When FeCoGe2 (space group P-3m1) is calculated with r2SCAN meta-GGA, the net spin moment is 0.00 μB/atom. When BaWC2 (space group Pnma) is calculated with r²SCAN+rVV10, the net spin moment is 0.00 μB/atom. We ran derived from DFT (r²SCAN) on RaAu2SnS4 (space group Pban) (start: r²SCAN) and found that its r2SCAN mean-field band gap underlying one-shot GW is 1.96 eV. Measurements on CdCN2 (R-3m) find a volume of 13.10 Å³/atom (diffraction). We ran r2SCAN meta-GGA on cadmium carbodiimide (space group R-3m) and found that its atomic volume is 13.2 Å^3/atom. We ran r2SCAN meta-GGA on CuIn2WO4 (space group R3) and found that its E_f is -1.48 eV per atom. We ran r²SCAN+rVV10 on ScNbSe4 (space group P2) and found that its atomic volume is 24.0 Å^3/atom. We ran r2SCAN meta-GGA on Al2CN (space group R-3m) and found that its atomic volume is 10.3 Å^3/atom. We ran r2SCAN meta-GGA on Fe5CoP3 (space group Amm2) and found that its shear modulus is 121 GPa and its E is 308 GPa. We ran r²SCAN+rVV10 on AgCoS2 (space group R-3m) and found that its atomic volume is 16.9 Å^3/atom. We ran rev-vdW-DF2 on SnSiSe3 (space group P21/m) and found that its atomic volume is 26.6 Å^3/atom. We ran r2SCAN meta-GGA on SiNF (space group Pca21) and found that its E_f is -2.18 eV per atom. We ran G0W0 from HSE06 with spin-orbit coupling on TlSn2Sb (space group Pmmn) (start: HSE06) and found that its G0W0 class margin is 0.41 eV, its signed inversion gap at the G0W0 level (negative when bands are inverted) is -1.32 eV and its persistent inversion energy in the single-shot GW approximation is -0.41 eV. We ran r²SCAN+rVV10 on NbTeF2 (space group P4/mmm) and found that its atomic volume is 17.8 Å^3/atom. We ran r²SCAN+U on CuAlCrO4 (space group Imma) and found that its maximum atomic magnetic moment μ_max is 2.40 μB, its magnetic polarization J is 0.34 T and its magnetic energy difference ΔE = E_other − EFM (lowest-energy other order) is -78 meV per magnetic atom. We ran r2SCAN meta-GGA on SrCr3Ga5 (space group Amm2) and found that its density is 5.93 g/cm3, its atomisation energy per atom is 3.10 eV per atom and its total density of states (TDOS) at EF is 0.555 per eV per atom. When Ag2Th2N2TeSe (space group P4/nmm) is calculated with r2SCAN meta-GGA, the atomic volume is 21.1 Å^3/atom.